Calculated properties

We ran PBE on monoclinic GeSiN2O in Cm (-1.5% biaxial strain parallel to (001)) (remark: without LO-TO splitting) and found that its highest optical phonon frequency at Γ is 963 cm^-1.
We ran r²SCAN on hexagonal RuPt in P-6m2 (at 6 gigapascals) and found that its volumetric strain is -1.875 %.
We ran PBE on trigonal MoRuN2 in P-3m1 (remark: doubtful: the cells may differ in a second way, such as a distortion that only some of them made, so their differences needn't come from the stated change) and found that its ρ is 9.378 g/cm³, its mean nearest-neighbour distance is 2.163 Å, its a-axis length is 5.735 Å and its c is 5.596 Å.
When hexagonal W3Mn3Pt2 in P-6m2 is calculated with WC, the theoretical band gap is 0.00 eV.
We ran PET-OMat-S (machine-learned potential) on monoclinic TaNbO5 in Pm (+2% [001] uniaxial strain, lateral dimensions fixed) and found that its strain-induced change in total energy is 5.523 meV atom⁻¹ and its stress along the uniaxial loading direction (positive for tension) is 5.973 GPa.
When Tl in P63/mmc is calculated with PBEsol, the density of states within about 0.2 eV of the Fermi energy is 0.462 states/eV per atom and the Fermi-surface average of vF is 10.53 10⁵ m/s.
When rhombohedral YGaN2 in R-3m is calculated with MACE-MPA-0 (machine-learned potential) (remark: without LO-TO splitting), the highest optical phonon frequency at Γ is 541 cm^-1.
We ran PBEsol on cubic LiH in Fm-3m (+1% biaxial strain parallel to (001)) and found that its atomic volume is 8.0 Å³/atom. As measured, unstrained LiH (Fm-3m) has a volume of 8.45 Å³/atom (diffraction).
We ran mBJ on MgZnO2 in Cm (remark: doubtful) and found that its hole effective mass mh* harmonically averaged over directions is 1.587 m_e.
We ran GFN1-xTB (tight binding) on rhombohedral WSSe in R3m (-0.75% biaxial strain parallel to (0001)) and found that its softest optical mode frequency at q = 0 (negative if unstable) is 215.5 cm^-1.
We ran PBEsol on cubic CeN2 in Fm-3m (at 6 gigapascals) and found that its a-axis length is 5.391 Å, its ρ is 7.126 g/cm³, its mean nearest-neighbour distance is 2.335 Å and its average Ce-site bond length (8 nearest neighbors) is 2.335 Å.
We ran PBEsol on monoclinic GaAl2 in C2/c (at 12 gigapascals) and found that its atomic volume is 14.8 Å³/atom.
We ran MACE-MPA-0+D3(BJ) (machine-learned potential) on rhombohedral AlBiO3 in R-3 and found that its softest optical mode frequency at q = 0 (negative if unstable) is 102.0 cm^-1.
When a 2D slab of HfTiS4 (ε_biax = +1% in plane) is calculated with PBE, the IP is 6.21 eV.
When a 2D slab of Re2VS4Se2 is calculated with PBE, the density of states within about 0.2 eV of the Fermi energy is 0.405 states/eV per atom.
We ran PBE on monoclinic RuNiGe2 in P2_1 and found that its formation energy from the elements is -0.27 eV atom⁻¹.
We ran HSE06@PBE on Cs2PdF6 in Fm-3m and found that its theoretical band gap is 4.50 eV.
We ran MS2 on body-centered cubic V and found that its density of states within about 0.2 eV of the Fermi energy is 1.709 states/eV per atom and its Fermi-surface average of vF is 4.045 10⁵ m/s.
We ran EAM (force field) on tetragonal CoPd2Ni in P4/mmm (+3% biaxial strain parallel to (110)) and found that its atomic volume is 13.6 Å³/atom.
We ran PBEsol on tetragonal SnSi9 in I-4 and found that its atomic volume is 21.2 Å³/atom.
We ran PET-MAD-S 1.6 (machine-learned potential) on trigonal Bi2InN3 in P-3m1 and found that its formation energy from the elements is 0.57 eV atom⁻¹.
We ran PBEsol on wurtzite AlN in P63mc (+2% uniaxial strain along [0001]) and found that its hole effective mass mh* harmonically averaged over directions is 0.727 m_e, its strain-induced change in total energy is 4.073 meV atom⁻¹ and its stress along the uniaxial loading direction (positive for tension) is 6.263 GPa.
We ran GW (G0W0 from LDA) on cubic SrSnO3 in Pm-3m and found that its theoretical band gap is 3.18 eV. Experiment gives SrSnO3 (orthorhombic perovskite, Pnma) a band gap of 4.27 eV (indirect).
When Fe3Ag3Ga2 in Pmmm (+1.12% shear strain between [010] and [001]) is calculated with PBE, the net spin moment is 0.90 Bohr magnetons per atom.
We ran PBE on Ni (ferromagnetic (111) sheets with alternating magnetization) and found that its largest local spin magnetic moment μ_spin is 0.000 μ_B. In experiments on Ni (fcc, Fm-3m), the ordered moment is 0.6 μB (for Ni, 0 K, neutron diffraction).
We ran PBEsol on tetragonal TaTiIr2 in P4/mmm and found that its atomic volume is 15.1 Å³/atom.
When TlSe-type InGaSe2 (+1.5% biaxial (110) strain at constant perpendicular cell length) is calculated with PET-OMat-S (machine-learned potential), the strain-induced change in total energy is 2.482 meV atom⁻¹ and the mean in-plane normal stress in the tension-positive convention is 0.953 GPa.
When monoclinic MnSnTa2O8 in C2/m (+2.4% biaxial (100) strain at constant perpendicular cell length) is calculated with PBEsol, the net spin moment is 0.42 Bohr magnetons per atom.
When hexagonal Sc3V3N8 in P-6 is calculated with PET-OMAD-S (machine-learned potential), the bulk modulus B0 is 123 GPa.
When rhombohedral KNbS3 in R3m is calculated with r²SCAN, the ρ is 3.175 g/cm³, the mean nearest-neighbour distance is 2.498 Å, the a-axis length is 6.897 Å, the c is 8.690 Å and the average S-site bond length (2 nearest neighbors) is 2.494 Å.
When monoclinic InAl4Sb5 in Cm is calculated with PET-OMat-S (machine-learned potential), the formation energy from the elements is -0.13 eV atom⁻¹.
When orthorhombic BaCa2Ti3O9 in Cmmm (+0.5% biaxial strain parallel to (100)) is calculated with PET-OMat-S (machine-learned potential), the atomic volume is 12.3 Å³/atom.